Simulation summary

Compound  Space group  Functional  Mean atomic volume [Å³ per atom]  experiment
HfTiSe<sub>2</sub>Te<sub>2</sub>  P-3m1  r2SCAN+D3(BJ)  25.7  -
EuHgPb  P6<sub>3</sub>mc  HISS  29.5  -
SrCuSF  P4/nmm  SevenNet-0 (machine-learned potential)  17.1  volume = 16.94 Å³/atom (diffraction)
Pb<sub>3</sub>MoO<sub>6</sub>  C2/m  r2SCAN  15.5  -